Computed values

When Ga$_{3}$AsTe$_{2}$Se [Cm] is calculated with HSE06 hybrid DFT, the clamped-ion dielectric permittivity ε(∞) is 8.95, the refractive index is 2.99, the optical birefringence is 0.083, the electronic zero-frequency reflectivity R(0) is 0.249 and the electronic polarizability is 32.9 Å³ per formula unit.

When ZrSe [Pnma] is calculated with r2SCAN meta-GGA, the phonon contribution to the Helmholtz free energy (T = 50 K) is 31 meV/atom, the phonon contribution to the Helmholtz free energy (T = 100 K) is 28 meV/atom, the phonon contribution to the Helmholtz free energy (T = 200 K) is 10 meV/atom, the phonon contribution to the Helmholtz free energy (T = 298 K) is -18 meV/atom, the phonon contribution to the Helmholtz free energy (T = 600 K) is -148 meV/atom and the phonon contribution to the Helmholtz free energy (T = 1000 K) is -380 meV/atom.

We ran r²SCAN+SOC on free carriers (electrons) in Zr$_{3}$O$_{3}$N$_{2}$ [Cmcm] and found that its maximum PF/τ at 300 K is 12 ×10¹⁰ W/(m K² s), its maximum PF/τ at 600 K is 28 ×10¹⁰ W/(m K² s) and its maximum PF/τ at 900 K is 44 ×10¹⁰ W/(m K² s).

When CaAuIn [Pnma] is calculated with r2SCAN meta-GGA, the pressure shift rate of the highest-frequency vibrational mode is 5.8 cm-1/GPa, the Grüneisen parameter of the highest-frequency mode is 1.94, the smallest Gruneisen parameter of phonon modes at 50 cm-1 and above is 1.1 and the bulk modulus is 64 GPa.

We ran r2SCAN meta-GGA on BaAg2GeSeS3 [Cm] and found that its refractive index for light polarized at θ = 87° from z and φ = 180° from x is 2.358, its n$_{b}$ is 2.584 and its refractive index for light polarized at θ = 3° from z and φ = 0° from x is 2.611.

When Ba$_{2}$Cu$_{3}$O$_{4}$F$_{2}$ [I4/mmm] (temperature: 300 K) is calculated with r2SCAN meta-GGA, the size of cubic forces relative to harmonic forces in per cent for classical thermal motion is 21, the Γ$_{4ph}$ as a percentage of Γ$_{total}$ for heat-carrying phonons is 16 and the percentage of κ$_{lat}$ carried by phonon coherences is 20.

When ScAsO$_{4}$ [Cmcm] (temperature: 600 K) is calculated with r2SCAN meta-GGA, the phonon thermal conductivity is 5.3 W/m·K, the monoisotopic lattice thermal conductivity is 5.3 W/m·K, the phonon thermal conductivity κ$_{ph}$ in grains of size 100 nm is 4.3 W/m·K, the thermal diffusivity due to phonons is 1.8 mm²/s, the heat capacity at constant volume (C$_{v}$) is 2.93 MJ/(m³ K) and the heat-capacity-weighted anharmonic phonon linewidth as a percentage of frequency is 3.6.

When AgBS2 [R3c] is calculated with r2SCAN meta-GGA, the largest thickness-shear coupling k² is 2.2 %, the largest effective e$_{31}$ of a substrate-clamped film is 0.18 C m⁻² and the highest piezoelectric harvester figure of merit is 0.6 GPa.

When BeTe [F$\bar{4}$3m] is calculated with r2SCAN meta-GGA (remark: without LO-TO splitting), the highest optical phonon frequency at Γ is 456 cm^-1. Experimentally, BeTe (F-43m) has a highest zone-centre phonon of 461 cm⁻¹ (film, Raman scattering).

When BiMnIrO$_{6}$ [P4$_{2}$nm] (temperature: 300 K) is calculated with r²SCAN+U, the size of cubic forces relative to harmonic forces in per cent for classical thermal motion is 16, the Γ$_{4ph}$ as a percentage of Γ$_{total}$ for heat-carrying phonons is 5 and the percentage of κ$_{lat}$ carried by phonon coherences is 11.

We ran r2SCAN meta-GGA on Cu$_{2}$ZnO$_{4}$ [I4$_{1}$/a] and found that its Cu root mean square displacement (1D RMSD) at 298 K is 0.066 Å, its Zn root mean square displacement (1D RMSD) at 298 K is 0.082 Å and its O root mean square displacement (1D RMSD) at 298 K is 0.084 Å.

When ullmannite-type NiSbSe is calculated with PBEsol+SOC, the energy below which phonons contribute half of the electrical resistivity at 77 K is 13 meV.